Measurements on AsI3 (R-3) find a = 7.187, c = 21.39 Å (BiI3 type, rhombohedral, hexagonal axes). AsI3 [R-3] was studied in HSEsol, where its lattice parameter a equals 7.176 Å and its c equals 20.708 Å.
In experiments on BaF2 (Fm-3m), the volume is 19.86 Å³/atom (diffraction). Within BLYP, cubic BaF2 is found to have a volume per atom of 21.0 Å3/atom.
Within HSE06, pyrite-type RhSe2 [Pa-3] is found to have a spin contribution to the Rh magnetic moment of 0.69 Bohr magnetons.
Within PBEsol, harmonic, on the crystal relaxed again in that, KNb3O8 [Cmcm] is found to have a frequency of the highest optical mode at Γ with LO–TO splitting of 983 cm-1.
In experiments on Fe3O4 (Fd-3m), the formation enthalpy is -1118 kJ/mol, or -1.655 eV/atom (magnetite, 298 K). magnetite (Fe3O4) was studied in r2SCANh, where its formation energy equals -1.77 eV per atom.
In the lab, LuH2 (Fm-3m) shows a = 5.034 Å (fluorite, 298 K). Within r2SCAN0, fluorite-type LuH2 is found to have a lattice parameter a of 5.010 Å.
Measurements on FeGe (P213) find a band gap of 0 eV (a metal, no gap). Within HSE06+D3, B20 FeGe [P213] is found to have a computed band gap Eg of 0.00 eV.
In experiments on NaCl (Fm-3m), the bulk modulus is 24 GPa (NaCl structure, 298 K, adiabatic). Within rVV10, NaCl is found to have a bulk modulus B of 29 GPa.